First-principles data

According to rev-vdW-DF2, GaSb in Cmcm has a density of states within about 0.2 eV of the Fermi level of 0.399 states/eV per atom, a mean Fermi velocity of 9.869 10⁵ m/s and an energy relative to the wurtzite structure of 138.4 meV/atom. According to r²SCAN, Gd₂NiZn₃ in No. 25 (-0.75% axial strain in the [010] direction) has a magnetic moment of 2.49 μB per atom. According to vdW-DF-C09, CdScRhPt in F-43m has a formation energy of -0.79 eV per atom. According to PBEsol, AgAuNiSb in No. 156 (remark: doubtful: the cell is unstable against strain in DFT) has an elastic constant C11 of 108.1 GPa, an elastic constant C12 of 100.4 GPa, an elastic constant C13 of 101.1 GPa, an elastic constant C33 of 136.6 GPa and an elastic constant C44 of -111.0 GPa. According to MEAM (force field), fcc Ir in No. 225 (-1.5% isotropic strain within the (110) plane) has a volume of 13.9 Å³ per atom. Experiment gives unstrained Ir (Fm-3m) a volume of 14.15 Å³/atom (diffraction). At the PBEsol level, ZnGaF₅ in No. 71 (+1.5% axial strain in the [100] direction) shows a volume of 12.9 Å³ per atom. At the MS-B86bl level, NbMoF₆ in No. 123 shows a density of states within about 0.2 eV of the Fermi level of 0.274 states/eV per atom, a spin polarisation near the Fermi level of -100 % and a largest spin moment on one atom of 2.501 μB. According to optB88-vdW, C₆H₁₀Cl₄N₄Pd in No. 2 (remark: doubtful) has an electron effective mass of 2.32 electron masses.